At the HSE06 hybrid DFT level, monoclinic Tl$_{2}$TeS$_{4}$ (space group #12) shows a theoretical direct gap E$_{g}$^dir of 1.52 eV.
According to HSE06 hybrid DFT, Cs2SiS3 (space group C2/m) has a theoretical direct gap E$_{g}$^dir of 4.08 eV.
At the HSE06 hybrid DFT level, trigonal LiSbTeO$_{6}$ (space group #163) shows a theoretical direct gap E$_{g}$^dir of 4.55 eV and a theoretical SOC-corrected band gap of 4.33 eV.
When Cu3TaSe4 (P-43m) is measured, the band gap is 2.36 eV (powder, optical measurement). At the r2SCANh level, sulvanite-type Cu$_{3}$TaSe$_{4}$ shows a theoretical direct gap E$_{g}$^dir of 2.93 eV, a theoretical SOC-corrected band gap of 2.38 eV, a crystal density of 6.23 g/cm³ and a decomposition energy (negative if stable) of -112 meV atom⁻¹.
At the HSE06 hybrid DFT level, monoclinic Bi$_{10}$Mo$_{3}$O$_{24}$ (space group #5) shows a theoretical direct gap E$_{g}$^dir of 3.82 eV and a theoretical SOC-corrected band gap of 3.66 eV.
At the HSE06 hybrid DFT level, rorisite (CaClF) shows a theoretical direct gap E$_{g}$^dir of 7.29 eV.
Experiment gives CdSe (P63mc) a band gap of 1.73 eV (wurtzite, at Γ) and a band gap of 1.74 eV (300 K). According to HSE06 hybrid DFT, cadmoselite (CdSe) has a theoretical direct gap E$_{g}$^dir of 1.58 eV and a theoretical SOC-corrected band gap of 1.45 eV.
According to HSE06 hybrid DFT, monoclinic AlTaO$_{4}$ (space group #12) has a theoretical direct gap E$_{g}$^dir of 6.12 eV.
At the HSE06 hybrid DFT level, Pd(NO3)2 (space group P21/c) shows a theoretical direct gap E$_{g}$^dir of 3.54 eV.
At the HSE06 hybrid DFT level, rhombohedral Zn$_{2}$ScSbO$_{6}$ (space group #146) shows a theoretical direct gap E$_{g}$^dir of 4.53 eV.
At the HSE06 hybrid DFT level, monoclinic Ba$_{8}$Nb$_{7}$ReO$_{28}$ (space group #8) shows a theoretical direct gap E$_{g}$^dir of 2.81 eV.
At the HSE06 hybrid DFT level, Hg3CdS4 (space group I-42m) shows a theoretical direct gap E$_{g}$^dir of 0.82 eV and a theoretical SOC-corrected band gap of 0.80 eV.
Experiment gives ZnSiP2 (I-42d) a smallest direct gap of 3.03 eV (80 K, thermoreflection) and a density of 3.39 g/cm³ (X-ray). According to HSE06+D3, chalcopyrite ZnSiP$_{2}$ (space group #122) has a theoretical direct gap E$_{g}$^dir of 1.91 eV, a crystal density of 3.50 g/cm³ and a decomposition energy (negative if stable) of -148 meV atom⁻¹.
According to HSE06 hybrid DFT, orthorhombic MgHg$_{2}$Se$_{3}$ (space group #44) has a theoretical direct gap E$_{g}$^dir of 0.97 eV and a theoretical SOC-corrected band gap of 0.87 eV.
According to HSE06 hybrid DFT, orthorhombic SrAl$_{2}$Te$_{2}$Se$_{2}$ (space group #66) has a theoretical direct gap E$_{g}$^dir of 3.32 eV.
At the HSE06 hybrid DFT level, CsDyZnSe3 (space group Cmcm) (remark: 4f levels left out) shows a theoretical direct gap E$_{g}$^dir of 3.09 eV and a theoretical SOC-corrected band gap of 2.91 eV.
At the HSE06 hybrid DFT level, pyrochlore Lu$_{2}$Sn$_{2}$O$_{7}$ shows a theoretical direct gap E$_{g}$^dir of 4.47 eV.
When GaN (hexagonal, P63mc) is measured, the band gap is 3.4 eV. According to r2SCAN meta-GGA, GaN (spin polarisation off) has a theoretical direct gap E$_{g}$^dir of 2.35 eV.
Experimentally, AgFeS2 (I-42d) has a band gap of 0.88 eV (nanostructure, optical measurements on nanowire ensembles). At the HSE06 hybrid DFT level, lenaite (AgFeS$_{2}$) shows a theoretical direct gap E$_{g}$^dir of 2.12 eV and a theoretical SOC-corrected band gap of 1.87 eV.
At the r2SCAN meta-GGA level, orthorhombic CsSrI$_{3}$ (space group #63) shows a theoretical direct gap E$_{g}$^dir of 4.39 eV.
According to HSE06 hybrid DFT, monoclinic Na$_{3}$WN$_{3}$ (space group #9) has a theoretical direct gap E$_{g}$^dir of 2.85 eV, a theoretical SOC-corrected band gap of 2.83 eV, a crystal density of 4.57 g/cm³ and a decomposition energy (negative if stable) of -59 meV atom⁻¹.
At the HSE06 hybrid DFT level, orthorhombic Ba$_{2}$ZnSb$_{2}$ (space group #72) shows a theoretical direct gap E$_{g}$^dir of 1.02 eV.
At the r2SCAN meta-GGA level, monoclinic Pb$_{2}$Pa$_{2}$O$_{7}$ (space group #9) shows a theoretical direct gap E$_{g}$^dir of 2.04 eV.
According to HSE06 hybrid DFT, trigonal Ba$_{3}$La$_{2}$Ti$_{2}$Nb$_{2}$O$_{15}$ (space group #164) has a theoretical direct gap E$_{g}$^dir of 4.05 eV and a theoretical SOC-corrected band gap of 4.02 eV.